{"compound": "CsYCd3S5", "space_group": "R3m", "method": "DFT (r2SCAN)", "formation energy [eV/atom]": -1.3}
{"compound": "trigonal Ni2Be2As", "space_group": "P-3m1, No. 164", "method": "DFT (PBE)", "formation energy [eV/atom]": 0.1}
{"compound": "tetragonal KCo4Be2As2", "space_group": "P4/mmm, No. 123", "method": "DFT (r2SCAN)", "formation energy [eV/atom]": -0.2}
{"compound": "trigonal CaY2Te4", "space_group": "P-3m1, No. 164", "system": "spin polarization neglected", "method": "r²SCAN+rVV10", "formation energy [eV/atom]": -1.7}
{"compound": "tetragonal U2O3(PO4)2", "space_group": "I4/mmm, No. 139", "measured": "U2O3(PO4)2 (phase not stated): formation enthalpy = -4232.6 kJ/mol (298 K)", "method": "DFT (r2SCAN)", "formation energy [eV/atom]": -2.8}
{"compound": "Mn2Th4As3N4", "space_group": "I4/mmm", "method": "DFT (r2SCAN)", "formation energy [eV/atom]": -1.5}
{"compound": "cubic Li2MgAg", "space_group": "Fm-3m, No. 225", "method": "DFT (PBE)", "formation energy [eV/atom]": -0.2}
{"compound": "Tl2CrTiCl6", "space_group": "C2/m", "method": "DFT (r2SCAN)", "formation energy [eV/atom]": -1.5}
{"compound": "CoTi2O5", "space_group": "Cmcm", "method": "DFT (r2SCAN)", "formation energy [eV/atom]": -2.8}
{"compound": "Sc3Cu4Sn3", "space_group": "P3m1", "method": "DFT (r2SCAN)", "formation energy [eV/atom]": -0.5}
{"compound": "Ba2CdH6", "space_group": "Fm-3m", "method": "hybrid DFT (HSE06)", "formation energy [eV/atom]": -0.3}
{"compound": "orthorhombic MnPt(CN)2", "space_group": "Cmcm, No. 63", "method": "DFT (r2SCAN)", "formation energy [eV/atom]": 0.0}
{"compound": "YOCl", "space_group": "Pmmn", "measured": "YOCl (P4/nmm): formation enthalpy = -3.53 eV/atom (powder, 298 K, oxide melt drop solution calorimetry)", "method": "r²SCAN+D4", "formation energy [eV/atom]": -3.4}
{"compound": "RbPb2ClF4", "space_group": "P4mm", "method": "HSEsol", "formation energy [eV/atom]": -2.3}
{"compound": "cubic Ra2CrTaO6", "space_group": "Fm-3m, No. 225", "method": "r²SCAN+U", "formation energy [eV/atom]": -3.1}
{"compound": "orthorhombic RbMnO4", "space_group": "Pnma, No. 62", "method": "DFT (r2SCAN)", "formation energy [eV/atom]": -1.6}